[HSE] Mg2 O4 Ru1 (P4₁22): volume = 10.9 Å³/atom
[r²SCAN] Cu1 S1 Sc1 Se1 (C2/m): volume = 19.6 Å³/atom
[r²SCAN] Ho1 Mn1 Sn2 (Pbam): volume = 22.8 Å³/atom
[r²SCAN] CdAs2 (I4122): volume = 25.4 Å³/atom
[r2SCAN+rVV10] V2O5 (C2/m): volume = 12.3 Å³/atom; vs observed: volume = 12.42 Å³/atom (diffraction)
[r²SCAN] Al2 S8 Zn5 (I-4m2): volume = 20.1 Å³/atom
[r²SCAN] Sc2Fe (I4/mmm): volume = 18.6 Å³/atom
[r2SCAN+rVV10] K4P2O6·4H2O (P21/c): volume = 12.8 Å³/atom; vs observed: K2PH4O5 (Cc): volume = 12.09 Å³/atom (100 K, diffraction)
[GGA-PBEsol] Ti₂ZnN MAX phase: volume = 12.8 Å³/atom
[r2SCAN+rVV10] Cd1 Cs1 Nd1 Te3 (Cmcm): volume = 38.5 Å³/atom; vs observed: volume = 38.20 Å³/atom (293 K, diffraction)
[r2SCAN+rVV10] Cl1 F8 O1 P1 (Pna2₁): volume = 12.5 Å³/atom
[r2SCAN+rVV10] Ba2MnTe3 (Pnma): volume = 36.5 Å³/atom; vs observed: volume = 36.36 Å³/atom (diffraction)
[HSE] O3 Rb2 V1 (Cmcm): volume = 17.1 Å³/atom
[r²SCAN] Co3 In2 Sn2 (Immm): volume = 16.8 Å³/atom
[r²SCAN] Co4 S8 Sn1 (F-43m): volume = 17.8 Å³/atom
[rev-vdW-DF2] As1 Te2 (C2/m): volume = 29.0 Å³/atom
[r²SCAN] Rh2 Sc1 Sn2 (Pmmn): volume = 19.2 Å³/atom
[r2SCAN+U] Fe15 O16 (P1): volume = 10.5 Å³/atom
[r²SCAN] C2 Ti3 Tl1 (P6₃/mmc): volume = 13.5 Å³/atom
[r²SCAN] Ba1 Ga1 N7 O2 Si5 (P1): volume = 12.4 Å³/atom
[r2SCAN+U] Ba1 Co1 O6 Te1 (P312): volume = 14.4 Å³/atom
[r²SCAN] Al2 Mo1 Zn1 (I-4m2): volume = 14.5 Å³/atom
[r²SCAN] KNi2S2 (I4/mmm), no spin: volume = 17.8 Å³/atom; vs observed: KNi2S2 (I4/mmm): volume = 18.44 Å³/atom (diffraction)
[r²SCAN] Ca1 Ga3 (Pm-3m): volume = 19.7 Å³/atom
[r2SCAN+U] Bi2 O5 V1 (Ama2): volume = 14.0 Å³/atom
[r2SCAN+rVV10] B1 Co1 Pr1 (P4/nmm): volume = 17.2 Å³/atom
[r²SCAN] Cl6 Cs2 Li1 Sb1 (Fm-3m): volume = 29.1 Å³/atom
[r²SCAN] half-Heusler ScPtBi: volume = 22.8 Å³/atom
[r2SCAN+rVV10] K2 Te6 V3 (C2/m): volume = 30.1 Å³/atom
[r²SCAN] Al1 Fe3 Rh4 (P4/mmm): volume = 13.3 Å³/atom
[r²SCAN] In1 Ni6 Pb1 (P4/mmm): volume = 13.0 Å³/atom
[r²SCAN] LiBF4 (P3121): volume = 12.2 Å³/atom; vs observed: volume = 12.67 Å³/atom (200 K, diffraction)